intermetallic Sr$_{2}$IrCu in R3m by DFT-LDA (remark: doubtful: it includes the strain energy of another functional's geometry) → enthalpy of formation -0.08 eV per atom
magnesium silver hafnium selenide (MgAg$_{2}$HfSe$_{4}$) in I$\bar{4}$ by HSE06 hybrid DFT → elastic modulus C$_{13}$ 41.32 GPa, elastic modulus C$_{33}$ 56.60 GPa, elastic modulus C$_{44}$ 14.46 GPa, Voigt-Reuss-Hill Poisson ratio ν$_{VRH}$ 0.386, polycrystalline longitudinal sound velocity 3.330 km s⁻¹, polycrystalline shear wave velocity 1.435 km s⁻¹
In$_{2}$PdBr$_{4}$Cl$_{2}$ in I4/mmm, uniaxial [001] strain of -1.5% by HSE06 hybrid DFT → calculated minimum vertical band gap 1.012 eV
intermetallic Sc$_{3}$Zr$_{2}$Co$_{2}$ in C2/m by DFT (PBEsol) → electronic density of states near the Fermi level (within about 0.2 eV) 1.105 states/eV per atom
tin titanium platinum selenide (SnTiPt$_{2}$Se$_{8}$) in P2/m by rVV10 (remark: without LO-TO splitting) → highest-frequency Γ mode without LO–TO splitting 220 cm-1
hafnium platinum oxide (HfPtO$_{4}$) in I4$_{1}$md by rev-vdW-DF2 → mean atomic volume 11.9 Å^3/atom
Ru$_{8}$Mn$_{4}$SbAs$_{3}$ in Pm$\bar{3}$m, uniaxial [001] strain of -1.5% by PET-OMat-S (machine-learned potential) → strain energy per atom 1.789 meV atom⁻¹, stress along the uniaxial loading direction (positive for tension) -2.741 GPa
intermetallic Fe$_{5}$Co$_{3}$PtNi in P4mm by LDA (VWN) → electronic density of states near the Fermi level (within about 0.2 eV) 0.950 states/eV per atom, spin polarization ratio near the Fermi energy -57.49 %, highest spin magnetic moment among all atomic sites 2.659 μB
intermetallic VFe in Imma by r2SCAN meta-GGA (remark: doubtful) → enthalpy of formation -0.03 eV per atom
vanadium selenide (V$_{2}$Se) in P4/nmm by HSE06+D3(BJ) → electronic density of states near the Fermi level (within about 0.2 eV) 0.455 states/eV per atom
intermetallic MgTaCu$_{4}$ in F$\bar{4}$3m by SCAN+rVV10 → electronic density of states near the Fermi level (within about 0.2 eV) 0.598 states/eV per atom
intermetallic RhNi$_{4}$ in I4/mmm by DFT (PBEsol) → lattice parameter a 2.533 Å, lattice constant c 17.36 Å, crystal density 10.07 g/cc, ⟨d$_{NN}$⟩ 2.463 Å
Li2HgGeS2Se2 in Fmm2, +2% biaxial strain in the (001) plane by CHGNet 0.3.0 (machine-learned potential) → mean atomic volume 24.4 Å^3/atom
beryllium copper sulfide (BeCu$_{3}$S$_{4}$) in P$\bar{4}$3m by N12 → enthalpy of formation -0.28 eV per atom
titanium nitride (Ti$_{3}$N$_{4}$) in Pnma by HSEsol+SOC → calculated band-gap energy 0.89 eV; vs measured: Ti3N4 (phase not stated): optical gap = 0.93 eV
intermetallic HfIr$_{6}$Sn in P4/mmm by r2SCAN meta-GGA → electronic density of states near the Fermi level (within about 0.2 eV) 0.712 states/eV per atom
GaIn$_{3}$N$_{2}$As$_{2}$ in Cm by SevenNet-l3i5 (machine-learned potential) → mean atomic volume 20.3 Å^3/atom
niobium vanadium oxide (Nb$_{3}$VO$_{10}$) in P1, -0.8% isotropic strain within the (001) plane by PET-OMAD-S (machine-learned potential) → mean atomic volume 11.4 Å^3/atom
sodium indium hafnium fluoride (NaInHfF$_{6}$) in P312, biaxially strained by +3% in the (10$\bar{1}$0) plane, cell otherwise fixed by BLYP → m$_{e}$* 0.77 m_e
CBr$_{3}$F in Pnma by DFT-LDA → mean atomic volume 21.0 Å^3/atom
C$_{10}$H$_{2}$F$_{4}$O$_{2}$S in P$\bar{1}$, under an applied pressure of 4 GPa by DD-RSH-CAM → calculated band-gap energy 5.74 eV
intermetallic ReCo$_{3}$ in P6$_{3}$/mmc by r2SCAN meta-GGA → spin polarization ratio near the Fermi energy 43.67 %, highest spin magnetic moment among all atomic sites 0.921 μB
magnesium hafnium nitride (MgHfN$_{2}$) in I4$_{1}$/amd by PET-MAD-S 1.6 (machine-learned potential) → enthalpy of formation -1.73 eV per atom
Mn$_{2}$SeTe in Pmmn, +3% isotropic strain within the (001) plane by r2SCAN meta-GGA (remark: not the ground state) → electronic density of states near the Fermi level (within about 0.2 eV) 0.102 states/eV per atom, spin polarization ratio near the Fermi energy 75.72 %, highest spin magnetic moment among all atomic sites 4.525 μB, strain energy per atom 13.97 meV atom⁻¹, avg. in-plane stress (+ = tension) 3.240 GPa
scandium rhodium zinc germanide (Sc$_{2}$Rh$_{4}$ZnGe) in R$\bar{3}$m by r2SCAN meta-GGA → crystal density 9.013 g/cc, ⟨d$_{NN}$⟩ 2.652 Å, lattice parameter a 4.369 Å, lattice constant c 21.38 Å, mean distance between the germanium site and the 8 closest atoms 2.655 Å
TiZrSnBaO$_{6}$ in P4mm, -0.75% isotropic strain within the (001) plane by r2SCAN meta-GGA → hole effective mass m$_{h}$* harmonically averaged over directions 0.704 m_e, strain energy per atom 0.791 meV atom⁻¹, avg. in-plane stress (+ = tension) -1.220 GPa
V3W5 in Im-3m, +2.4% uniaxial strain along [111], other dimensions held by r2SCAN meta-GGA → ⟨d$_{NN}$⟩ 2.691 Å, minimum first-shell distance around V 2.691 Å, maximum first-shell bond length around vanadium 2.748 Å
lead technetium oxide (Pb$_{2}$TcO$_{4}$) in I4/mmm by DFT-LDA → enthalpy of formation -1.46 eV per atom
intermetallic SrAu$_{2}$GaAl in I$\bar{4}$m2, lattice fixed to that of SrPt$_{2}$GaAl by DFT (PBEsol) → electronic density of states near the Fermi level (within about 0.2 eV) 0.469 states/eV per atom
CO$_{2}$-III, under an applied pressure of 2 GPa by DFT-LDA → calculated minimum vertical band gap 7.099 eV
intermetallic MnFe$_{5}$Pt$_{6}$ in Cmmm, lattice fixed to that of MnFe$_{5}$Ni$_{6}$ by DFT (PBEsol) (remark: doubtful) → ⟨d$_{NN}$⟩ 2.462 Å, mean distance between the platinum site and the 12 closest atoms 2.482 Å
NbO in Pm-3m, +0.75% uniaxial strain along [111] by PET-OMAD-S (machine-learned potential) → mean atomic volume 12.3 Å^3/atom; vs measured: unstrained NbO (Pm-3m): volume = 12.44 Å³/atom (diffraction)